HfS2, 2D sheet by PET-OMat-S+D3(BJ) (machine-learned potential) -> lowest ω_opt(Γ) (< 0 if imaginary) 128.0 cm-1
alpha-GaPO4, (0001)-plane biaxial strain: -1.2% by SevenNet-0 (machine-learned potential) -> elastic strain energy 0.812 meV/atom, ⟨σ∥⟩ (tension positive) -0.800 GPa
VWS3Se in P3m1, in the TaWS3Se lattice by PBE+D3(BJ) -> density of states within about 0.2 eV of the Fermi energy 0.235 states/eV per atom, spin polarisation of the electronic states near the Fermi level -45.98 %, largest single-site spin moment (m_max) 0.708 μB
Ta3W4 in R3 by EAM (force field) -> lowest ω_opt(Γ) (< 0 if imaginary) 89.11 cm-1
Sc2O2Se in I4/mmm by SevenNet-0 (machine-learned potential) -> enthalpy of formation -2.92 eV atom⁻¹
EuBi2O4Br in P4/mmm, +1.2% biaxial strain in the (001) plane by PET-OMat-S (machine-learned potential) -> V/N 18.7 Å3/atom [expt.: unstrained EuBi2O4Br (P4/mmm): volume 17.46 Å³/atom (diffraction)]
MgZnSi2O6 in R3, uniaxial [11-20] strain of -1.2% by PET-OMAD-S (machine-learned potential) -> elastic strain energy 1.408 meV/atom, longitudinal stress in uniaxial tension (+) or compression (−) -4.206 GPa
HfSiC2 in R3m, (0001)-plane biaxial strain: +2% by rev-vdW-DF2 -> V/N 13.6 Å3/atom
Sc12MnCoTe4 in P-62m by AM05 -> density of states within about 0.4 eV of the Fermi energy 1.004 states/eV per atom
Sn2SSe in Pmm2, -1.5% uniaxial strain along [010] by PBEsol -> maximum first-shell S–neighbour separation r_max 3.086 Å, average strain perpendicular to the loading direction 0.120 %
In2GeHfO7 in Cm by PBEsol -> lattice constant a 6.680 Å, unit-cell edge length b 8.908 Å, unit-cell edge length c 5.280 Å, mass per unit volume 6.382 g cm⁻³, average nearest-neighbor distance 1.888 Å, conventional unit-cell parameter β 101.0 degrees
CoNiSi4 in P4/mmm, (001)-plane biaxial strain: +1% by PBE -> lattice constant a 3.859 Å, unit-cell edge length c 5.315 Å, mass per unit volume 4.825 g cm⁻³, average nearest-neighbor distance 2.336 Å, shortest bond length from Co to its first coordination sphere 2.332 Å, maximum first-shell Co–neighbour separation r_max 2.332 Å